PET-OMAD-S+D3(BJ) (machine-learned potential) gives In3GaTeSe3 (Cm, No. 8) a volume of 27.4 Å³ per atom.

LDA gives HfZrInAl (P4mm, No. 99) a DOS within ~0.2 eV of EF of 0.745 states/eV per atom and a mean carrier speed at the Fermi energy of 3.931 10⁵ m/s.

Measurements on Mn (I-43m) at ambient pressure find a volume of 12.20 Å³/atom (diffraction). MEAM (force field) predicts that Mn (P63/mmc, No. 194) (5 GPa) has a volume of 12.1 Å³ per atom.

PBEsol gives L10 PdAu a volume of 15.7 Å³ per atom.